DFT results

| crystal | space group | system | theory | result | observed |
|---|---|---|---|---|---|
| cadmium magnesium oxide CdMg7O8 | P3m1 | - | LDA | calculated energy gap 2.49 eV | - |
| B-V2O5 | C2/c | +1.5% shear strain between [001] and [010] | GW (G₀W₀@HSE06) | calculated energy gap 2.83 eV | V2O5 (Pmmn): band gap = 2.17 eV (n-type, bulk oxide) |
| V2GeN | P63/mmc | - | r²SCAN | calculated energy gap 0.00 eV | band gap = 0 eV (metallic, no gap) |
| Ti3Zn2Ga intermetallic | P4/mmm | - | HSEsol | lowest zone-centre optic mode frequency (negative when imaginary) 107.8 cm^-1 | - |
| platinum nickel silicide PtNiSi | F-43m | keeping the PtPdSi lattice | PBEsol+DMFT | max. long-lived d moment (PM state) 0.100 μB; largest unscreened (instantaneous) d-shell local moment 0.992 μB; mass enhancement factor 1.269 | - |
| alpha-B | R-3m | +0.75% uniaxial strain along [11-20] | r²SCAN | cell volume per atom 7.3 Å^3/atom | unstrained B (R-3m): volume = 7.32 Å³/atom (diffraction) |
| gallium aluminum phosphide Ga2Al3P5 | R3m | - | r2SCAN0 | calculated Eg (direct) 3.852 eV | - |
| Pb3ZnSTe3 | Amm2 | - | GGA-PBEsol | bulk modulus B0 36 GPa | - |